Calculated properties

Task: estimate the r2SCAN+D3(BJ) result for Ga2Mg2Se3Te2 in P-3m1, no. 164 (lattice parameters set to Mg2Al2Se3Te2 values).
Answer: computed band gap 1.44 eV

Task: estimate the HSE06+D3(BJ) result for Zr2Sn2PtS10 in P-3m1 (at 1 GPa).
Answer: computed band gap 0.93 eV

Q: What does HSE06 hybrid DFT give for RuNbV2 in P4/mmm, no. 123?
A: The computed band gap is 0.00 eV.

Task: estimate the HSE12 result for RhYS in F-43m, no. 216.
Answer: computed band gap 0.55 eV

Task: estimate the DD-r2SCANH result for ordered Sr0.5Ca0.5O2 in C2, no. 5.
Answer: computed band gap 6.96 eV

Task: estimate the rVV10 result for Sc3SbSe2Te4 in R3m, no. 160.
Answer: computed band gap 0.30 eV

Q: What does r2SCAN meta-GGA give for ScY2AgC in P4/mmm, no. 123?
A: The computed band gap is 0.00 eV.

Q: What does PBEsol+U give for Zr2Ti3VO2 in Imm2 (-3.6% uniaxial strain along [010], other dimensions held)?
A: The computed band gap is 0.00 eV.

Task: estimate the r2SCAN meta-GGA result for Cu3AsS4 in P-43m, no. 215 (uniaxial [110] strain of -2%).
Answer: computed band gap 0.00 eV
When unstrained Cu3AsS4 (Pmn21) is measured, the band gap is 1.24 eV.

Task: estimate the HSE06 hybrid DFT result for ordered In0.25Al0.75Sb0.5P0.5 in P3m1, no. 156 (uniaxial [1-100] strain of +0.5%).
Answer: computed band gap 0.78 eV

Q: What does r2SCAN+rVV10 give for ordered Mg0.75Zn0.25S in I-42m, no. 121 (lattice parameters set to Mg3ZnSe4 values)?
A: The computed band gap is 3.00 eV.

Task: estimate the AK13 result for BaSiP2O8 in C2/m, no. 12 (uniaxial [010] strain of -1%).
Answer: computed band gap 7.67 eV

Q: What does r2SCAN0 give for ordered Sr0.5Ca0.5ZrN2 in P4mm, no. 99 (lattice parameters set to SrCaTi2N4 values)?
A: The computed band gap is 3.18 eV.

Q: What does HISS give for AlAgS2 in P3m1, no. 156 (biaxial ε∥ = -3%, (0001) plane)?
A: The computed band gap is 3.15 eV.
Experimentally, unstrained AlAgS2 (I-42d) has a band gap of 3.19 eV (single crystal, 300 K, thermoreflectance).

Q: What does HISS give for ordered Ga0.4Al0.2In0.4As in R3m, no. 160 (lattice parameters set to Ga2AlIn2Sb5 values)?
A: The computed band gap is 0.00 eV.

Task: estimate the AM05 result for Al2GeS in I-42d (-1% biaxial strain in the (110) plane).
Answer: computed band gap 1.08 eV

Q: What does HSEsol give for NiIr2Ba in R3m, no. 160?
A: The computed band gap is 0.00 eV.

Q: What does HSE03 give for CrAuSe4 in P2/m?
A: The computed band gap is 0.45 eV.

Q: What does HSE06 hybrid DFT give for zinc-blende MgSe in F-43m (+2.4% biaxial strain in the (111) plane)?
A: The computed band gap is 3.33 eV.
Experimentally, unstrained MgSe (zincblende, F-43m) has a band gap of 4.0 eV.

Task: estimate the DD-r2SCANH result for Mg2SiO4 in I-42d (at 6 GPa).
Answer: computed band gap 9.33 eV
In the lab, Mg2SiO4 (forsterite, Pnma) at ambient pressure shows an optical gap of 7.5 eV (single crystal, onset of absorption, possibly excitonic, band gap may be higher, optical transmission).

Q: What does LAK give for WOF3 in Cmcm, no. 63 (biaxial ε∥ = +2.4%, (100) plane)?
A: The computed band gap is 0.00 eV.

Q: What does HSE06 hybrid DFT give for Au2GeO3 in Cc?
A: The computed band gap is 1.62 eV.

Q: What does M06-SX give for IrPdO4 in Cmmm (+2.25% biaxial strain in the (001) plane)?
A: The computed band gap is 0.00 eV.

Task: estimate the PBEsol+SOC result for Cu2MoBr6 in R-3 (+2.4% biaxial strain in the (0001) plane, other dimensions held).
Answer: computed band gap 0.00 eV

Task: estimate the HSE06 hybrid DFT result for γ-TeO2 in P212121, no. 19 (uniaxial [100] strain of -3.6%).
Answer: computed band gap 4.23 eV
Measurements on unstrained TeO2 (P43212) find a band gap of 3.69 eV (powder, 295 K, diffuse reflectance).

Task: estimate the DFT-LDA result for CsKNb2O6 in R3m.
Answer: computed band gap 2.76 eV

Task: estimate the HSE06 hybrid DFT result for Y2Sc2AlN5 in R-3m.
Answer: computed band gap 1.16 eV

Task: estimate the DSH result for Ba2AlNbO6 in Fm-3m (+1.2% uniaxial strain along [111]).
Answer: computed band gap 5.54 eV

Q: What does HISS give for InGa2As3 in Pmm2?
A: The computed band gap is 1.17 eV.

Task: estimate the B3LYP result for AlBP2 in P-4m2, no. 115 (ε_biax = +1% in the (001) plane, all other strains zero).
Answer: computed band gap 2.20 eV

Q: What does HISS+SOC give for SnThK2S4 in P2/m, no. 10 (lattice parameters set to Rb2ThSnS4 values)?
A: The computed band gap is 2.27 eV.

Task: estimate the DFT-LDA result for K3TaS4 in I-43m.
Answer: computed band gap 2.32 eV